MgRhCuIn in F-43m | DFT (r2SCAN) | bulk elastic modulus 123 GPa
Sc₃Ir₂Sn₃ in P6̄2m | DFT (r2SCAN) | bulk elastic modulus 112 GPa
BaCoV₂O₈ in P3̄ | r2SCAN+U | bulk elastic modulus 46 GPa
Ca₂IrPt₃Al₄ in P4̄m2 | DFT (r2SCAN) | bulk elastic modulus 121 GPa
Zr₂Ru₃Al in P4/mmm | DFT (r2SCAN) | bulk elastic modulus 200 GPa
ZrMnFeP₂ in I4̄m2 | DFT (r2SCAN) | bulk elastic modulus 213 GPa
SrTiSiO₅ in C2/c | DFT (r2SCAN) | bulk elastic modulus 140 GPa
La3GaO in C2/m | r2SCAN+rVV10 | bulk elastic modulus 37 GPa
ZrTa₂Si in Cmcm | DFT (r2SCAN) | bulk elastic modulus 177 GPa
CoCuZnGa in P4mm | DFT (r2SCAN) | bulk elastic modulus 143 GPa
Zr₃Ni₄Ge₂Si₂ in Immm | DFT (r2SCAN) | bulk elastic modulus 173 GPa
Ag2AsSe5 in P1 | r2SCAN+rVV10 | bulk elastic modulus 22 GPa
ordered ZnTe₀.₈Se₀.₂ in P3m1 | r2SCAN+rVV10 | bulk elastic modulus 54 GPa
CuInS2 in R3m | DFT (r2SCAN) | bulk elastic modulus 68 GPa; vs experiment: CuInS2 (chalcopyrite, I-42d): bulk modulus 71.1 GPa
Sc₃AgAl₃Ge₂ in P6̄2m | DFT (r2SCAN) | bulk elastic modulus 98 GPa
YCu4Si3 in P4/mmm | DFT (r2SCAN) | bulk elastic modulus 127 GPa
W₃RhB₃ in Cmcm | DFT (r2SCAN) | bulk elastic modulus 344 GPa
CsBiNb2O7 in Pmc21 | DFT (r2SCAN) | bulk elastic modulus 63 GPa
Cs₃Na₂SnP₃ in Cmce | r2SCAN+rVV10 | bulk elastic modulus 23 GPa
Y₂CuGaGe₂ in Pmm2 | DFT (r2SCAN) | bulk elastic modulus 92 GPa
tychite (Na₆Mg₂(CO₃)₄(SO₄)) | DFT (r2SCAN) | bulk elastic modulus 63 GPa
SrLa₄Al₄TiO₁₅ in Cmmm | DFT (r2SCAN) | bulk elastic modulus 206 GPa
AgAuTe₂S₂ in P2/c | r2SCAN+rVV10 | bulk elastic modulus 44 GPa
Ca₃La₂Sb₃O₁₄ in C2/m | DFT (r2SCAN) | bulk elastic modulus 141 GPa
Ca₄LaY₃Se₈ in R3̄m | r2SCAN+rVV10 | bulk elastic modulus 67 GPa
MgSc₆Se₈ in Fm3̄m | DFT (r2SCAN) | bulk elastic modulus 78 GPa
Na₂GeTeO₆ in P3̄1c | DFT (r2SCAN) | bulk elastic modulus 94 GPa
Fe3Al2Si3 in P-1 | DFT (r2SCAN) | bulk elastic modulus 187 GPa; vs experiment: bulk modulus 152 GPa (polycrystal, 98% dense, ultrasonic sound velocities)
Mg₂(BO₃)F in Pnma | DFT (r2SCAN) | bulk elastic modulus 132 GPa
Sr3ZnIrO6 in C2/c | DFT (r2SCAN) | bulk elastic modulus 118 GPa
CaAl2SiO4(OH)4 in I41/a | DFT (r2SCAN) | bulk elastic modulus 103 GPa
PrB₂O₄Cl in P1̄ | DFT (r2SCAN) | bulk elastic modulus 83 GPa